Simulation summary

r2SCAN run on trigonal tellurium (#152) finished: atomic volume = 36 Å³ per atom; vs lab value: volume = 34.00 Å³/atom (diffraction)
r²SCAN+rVV10+SOC run on rhombohedral CaCsSCl (#160) finished: atomic volume = 30 Å³ per atom
PBEsol run on tetragonal HfPdZnSi₂ (#119) finished: atomic volume = 15 Å³ per atom
PET-OMat-S (machine-learned potential) run on tetragonal NbW₂Ir₃ (#123) finished: atomic volume = 16 Å³ per atom
LDA run on TaWMo2N4 (P-3m1), at 12 GPa finished: atomic volume = 10 Å³ per atom
r2SCAN run on TaNbCN (P-6m2) finished: atomic volume = 11 Å³ per atom
r²SCAN+rVV10 run on HgSiSbH (P3m1) finished: atomic volume = 26 Å³ per atom
revTPSS run on cubic Ir₄Sn₃Pb₅ (#215) finished: atomic volume = 23 Å³ per atom